First-principles data

Crystal & Symmetry & Case & experiment & Theory & Result \\
\hline
TaGeSi & P3212 & - & - & r²SCAN & mean surface energy of the equilibrium shape 1.82 J/m²; flatness of the equilibrium shape 1; elongation of the equilibrium shape 1.1; sphericity of the equilibrium shape 0.97; formation energy of a 5 nm particle -0.088 eV per atom \\
In2 Nb1 S6 Ta2 & R32 & - & - & r2SCAN+rVV10 & net moment 0.0 μB per atom \\
As1 Cu1 In2 Te2 & I$\bar{4}$m2 & - & - & the study of doping limits (r2SCAN, against HSE06's band edges) & n-type doping limit below the conduction-band bottom -0.273 eV; p-type doping limit above the valence-band top -0.03 eV \\
La2YTe4 & I-42d & (112) surface & - & the study of adsorption in HSE06 (starting from r2SCAN+rVV10's structures) & adsorption energy of H by HSE06 -0.77 eV \\
Ag2 Hg1 S4 Si1 & Pmn2$_1$ & - & - & HSE & calculated least direct gap 1.68 eV; calculated band gap with spin-orbit coupling 1.68 eV \\
F6 Ga2 Mn1 & C2/c & - & - & r²SCAN & largest atomic moment 4.23 μB; magnetisation 0.00 T; lead of parallel spins over the best other order -2 meV per magnetic atom \\
zinc-blende yttrium(III) nitride & - & - & YN (Fm-3m): smallest direct gap = 1.45 eV (powder, optical absorption edge), band gap = 1.5 eV & HSE & calculated least direct gap 3.25 eV; calculated band gap with spin-orbit coupling 3.01 eV \\
B2 Ca1 Rh3 & P6/mmm & - & volume = 12.98 Å³/atom (diffraction) & r²SCAN & volume 13 Å³ per atom \\
Cr1 O14 P4 V1 & P1 & - & - & r2SCAN+U+rVV10 & volume 12 Å³ per atom \\
ordered In$_{1.5}$Ga$_{0.5}$O$_3$ & Ia$\bar{3}$ & F in an interstitial position (F$_{i}$) & - & the study of a defect (r2SCAN, against HSE06's band edges, with one trapped carrier's self-interaction removed) & defect's formation energy in mid-gap, under the growth that favours it 1.57 eV; interstitial's formation energy in mid-gap, from its element -1.27 eV \\
Ba1 In3 Pt2 & C2/m & neutral In vacancy (V$_{In}$), at the In-rich extreme & - & r²SCAN & defect formation energy 1.1 eV \\
La1 Nb3 O9 & C2/m & - & - & HSE & volume 14 Å³ per atom \\